In experiments on BP (zincblende, F-43m) at ambient pressure, the electron mass is 0.67 m_e (300 K). According to GFN1-xTB (tight binding), zinc-blende boron phosphide (at 4 GPa) has a mean electron effective mass of 0.51 m_e.
At the DFT-PBE level, ordered Ga0.5Al0.5Sb [R-3m] shows a density of states within about 0.2 eV of the Fermi level of 0.537 states/eV per atom and a mean Fermi velocity of 8.983 10⁵ m/s.
According to HSE06@PBE, BeZnSe2 [R3m] (+1.5% biaxial strain in the (0001) plane, other dimensions held) has a theoretical band gap of 3.3 eV.
Experimentally, unstrained GaP (F-43m) has a hole mass of 0.6 m_e (weighted average). According to PBE+rVV10L, cubic gallium phosphide (-1.5% biaxial strain in the (001) plane) has a hole mass (harmonic mean over directions) of 0.207 m_e, an energy relative to the unstrained cell of 4.228 meV/atom and a mean in-plane stress, positive in tension of -2.131 GPa.
Experiment gives Mg3Sb2 (P-3m1) at ambient pressure a shear modulus of 15.7 GPa (resonant ultrasound spectroscopy) and a Young's modulus of 41 GPa (approximate value). At the PET-OMAD-S (machine-learned potential) level, Mg3Sb2 [P-3m1] (at 3 GPa) shows a shear modulus (Hill average) of 23.94 GPa, a Young's modulus (Hill average) of 62.95 GPa, an elastic constant C11 of 88.85 GPa, an elastic constant C12 of 49.15 GPa, an elastic constant C13 of 35.50 GPa and an elastic constant C33 of 91.60 GPa.
At the DFT (r2SCAN) level, LaMg2Ge2 [P-3m1] shows a formation energy of -0.6 eV/atom.
At the DFT-PBEsol level, marcasite FeS2 [Pnnm] (+3% uniaxial strain along [001]) shows an energy relative to the unstrained cell of 9.941 meV/atom and a uniaxial stress, positive in tension of 8.271 GPa.
At the DFT-PBEsol level, silver nitrate [R-3c] shows a theoretical smallest direct gap of 1.607 eV.